DFT results

* Ba₂LaAu [P4mm, #99], (1 1 0) surface plane, 5.5 Å thick layer: HSEsol+SOC work function Φ 2.38 eV
* YCo₂Si₂ [I4/mmm, #139]: SCAN+rVV10 electronic DOS in a window of about ±0.2 eV centered on the Fermi energy 0.422 states/eV per atom
* ZrIr7 [Fm-3m], neutral Ir vacancy (next to 10 Ir and 2 Zr), 32-atom cell: DFT-PBEsol electronic DOS in a window of about ±0.4 eV centered on the Fermi energy 0.766 states/eV per atom
* CsTl2H3F6 [C2/m]: optPBE-vdW effective mass of electrons 0.96 m_0
* Sn₃Se₄, gallium substitutional on tin (GaSn) (site 1 of 2) in a sheet, 1 out of 12: DFT-PBEsol (remark: doubtful) ΔE_sub -0.06 eV
* Sc₂RhZn [P4/mmm, #123]: DFT-PBEsol (remark: without LO-TO splitting) highest optical phonon frequency at Γ 267 1/cm
* BaNb₂O₆ [Pbam, #55]: DFT-r2SCAN V/N 13.9 Å3/atom; vs experimental value: BaNb2O6 (P21/c): volume 13.86 Å³/atom (diffraction)
* NbTi₅C₆ [C2/m, #12], (0 1 0) surface plane, 4.6 Å thick layer: DFT-HSE06 (remark: doubtful: it includes the strain energy of another functional's geometry) surface energy per unit area 4.10 J/m^2
* HfTe₃ [P2₁/m, #11]: r²SCAN+rVV10 cell length a 5.903 Å, b 3.905 Å, lattice constant c 10.16 Å, lattice angle β of the conventional cell 97.88 degrees; vs experimental value: a = 5.88, b = 3.9, c = 10.063 Å (monoclinic ZrSe3-type, 295 K, powder XRD, on the paper's own axes)
* Sc₃PtNi₂ [P4/mmm, #123], lutetium substitutional on scandium (LuSc) (8-fold site), 1 out of 12: DFT (LDA) electronic DOS in a window of about ±0.4 eV centered on the Fermi energy 0.673 states/eV per atom
* Sc₆P₃As₂Sb [C2/m, #12], neutral phosphorus vacancy (VP) (site 2 of 2), 36-site supercell: DFT (LDA) electronic DOS in a window of about ±0.4 eV centered on the Fermi energy 0.268 states/eV per atom
* LiZrCoGe [F-43m, #216], neutral germanium-on-lithium antisite (GeLi), 32-site supercell: DFT-PBEsol (remark: doubtful) cell spin magnetic moment 0.302 μ_B, largest local magnetic moment (spin contribution) 0.040 μ_B
* Ga4TeSeS2 [Pm], sheet, 1 layer: GW (G₀W₀@r²SCAN) calculated bandgap 3.09 eV
* Y8SbAs3Te4 [R-3m], neutral Y vacancy (next to 3 As and 3 Te), 32-atom cell: DFT-r2SCAN mean radial displacement of the defect's first coordination shell (positive outward) 0.024 Å, max. displacement of host atoms 0.087 Å
* pyrite-type PdN₂, neutral interstitial hydrogen atom (Hᵢ), in the palladium-rich limit, using a cell of 48 atoms: DFT-r2SCAN defect formation enthalpy ΔHf 1.03 eV
* TiBi₄ [C2/c, #15], (0 0 1) surface plane, 9.0 Å thick layer: DFT-HSE06 electronic DOS in a window of about ±0.2 eV centered on the Fermi energy 0.483 states/eV per atom
* Ag₂GeSTe₂ [Cmc2₁, #36]: PET-OMAD-S (machine-learned potential) (remark: without LO-TO splitting) highest optical phonon frequency at Γ 323 1/cm
* orthorhombic RuB₂, (1 1 0) surface plane, 4.9 Å thick layer: DFT-PBEsol calculated bandgap 0.00 eV; vs experimental value: bulk RuB2 (Pmmn): band gap 0 eV (a metal, no gap)
* IrNiSn₄ [P4/mmm, #123]: BEEF-vdW (remark: doubtful: it includes the strain energy of another functional's geometry) formation enthalpy -0.17 eV per atom
* La₂Pt₈P [Cm, #8], neutral platinum vacancy (VPt) (site 1 of 5), 33-site supercell: DFT-r2SCAN max. displacement of host atoms 0.105 Å
* KGeVCl₆ [P312, #149], (11-20) surface plane, 9.8 Å thick layer: DFT-HSE06 calculated bandgap 2.25 eV
* BaIn2O4 [Fd-3m]: PBEsol+D3 (remark: doubtful) harmonic average of the effective mass of holes over crystal directions 3.443 m_0
* Sc₈Bi₃AsTe₄ [R-3m, #166], sulfur substitutional on tellurium (STe) (site 1 of 2), 1 out of 8: PET-MAD-S 1.6 (machine-learned potential) ΔE_sub -0.36 eV
* Co₂AgCu [I4/mmm, #139], (1 0 0) surface plane, 8.9 Å thick layer: DFT-HSE06 (remark: doubtful: the cells may be in different spin or electronic states, so their differences needn't come from the stated change) largest local magnetic moment (spin contribution) 2.257 μ_B